{"formula": "hexagonal Ti-Ga compound Ti2Ga", "sg": "P63/mmc", "xc": "DFT-LDA", "volume per atom [Å³ per atom]": 15, "measured": "volume 16.15 Å³/atom (diffraction)"}
{"formula": "orthorhombic ordered Ta0.5Nb0.5N", "sg": "Imm2", "case": "ε_biax = -3% in the (100) plane", "xc": "DFT-LDA", "average DOS within approximately ±0.2 eV of the Fermi level [states/eV per atom]": 0.081}